Formula	Space group	System	Theory	Remark	Volume [Å³ per atom]	observed
C7H3ClN2O2	No. 2	under an applied pressure of 3 GPa	SevenNet-0+D3(BJ) (machine-learned potential)	-	10	C7H3ClN2O2 (P-1) at ambient pressure: volume 12.91 Å³/atom (294 K, diffraction)
SnGeSSe3	No. 11	-	optPBE-vdW	-	25	-
WRu4Ag3 intermetallic	No. 139	-	DFT-PBEsol	-	15	-
Gd4BiSbS4	P4/mmm	-	HISS	-	29	-
α-Al4SiC4	-	under an applied pressure of 1.5 GPa	DFT (r2SCAN)	-	11	Al4SiC4 (P63mc) at ambient pressure: volume 11.20 Å³/atom (298 K, diffraction)
AsOF	No. 4	-0.5% equibiaxial strain in (010)	rev-vdW-DF2	-	16	-
Cd3SiS2F6	P-3m1	-	rev-vdW-DF2	-	17	-
rhodium nickel platinum germanide (Rh4Ni3PtGe4)	No. 215	-	DFT-PBEsol	-	15	-
Hf2SnS4Se2	No. 156	+1.5% equibiaxial strain in (0001)	DFT (LDA)	-	23	-
CBr4 (carbon tetrabromide)	No. 121	under an applied pressure of 3 GPa	HSE06+D3	-	25	CBr4 (C2/c) at ambient pressure: volume 31.88 Å³/atom (diffraction)
Mg2Au2Ga intermetallic	No. 71	+3% equibiaxial strain in (010)	BLYP	doubtful: it relaxed to a cell whose proportions differ from the given one's by over 8%	21	-
FeIr4 intermetallic	No. 12	-3% equibiaxial strain in (001)	DFT-PBEsol	-	13	-
ZrHf2PtS8	P3m1	-	r²SCAN+rVV10	-	21	-
Li3PdGa3Sn2	P-62m	-	DFT-PBEsol	-	17	-
Ba2In5Al3	P-4m2	-0.75% biaxial strain in the (001) plane	DFT-PBEsol	-	26	-
ZrFeGa5	P4/mmm	-	DFT (r2SCAN)	-	16	-
Ca2CdZnO2S2	P3m1	-	r²SCAN+rVV10	-	18	-
C10H4N2S2	No. 14	+1% equibiaxial strain in (010)	r²SCAN+rVV10	-	12	unstrained C10H4N2S2 (P21/c): volume 12.86 Å³/atom (293 K, diffraction)
HfZr3Se6Te2	No. 156	under an applied pressure of 4.5 GPa	r²SCAN+rVV10	-	24	-
Sr3Al2In4	C2/m	-	PET-OMAD-S (machine-learned potential)	-	28	-
Y2CrRu2	Immm	-	DFT (r2SCAN)	-	19	-
MnFe4Ni3 intermetallic	No. 5	-	DFT (r2SCAN)	-	12	-
yttrium scandium indium nitride (YSc2InN4)	No. 47	-	DFT (r2SCAN)	-	13	-
WSn4C5	P3m1	-	DFT (r2SCAN)	-	15	-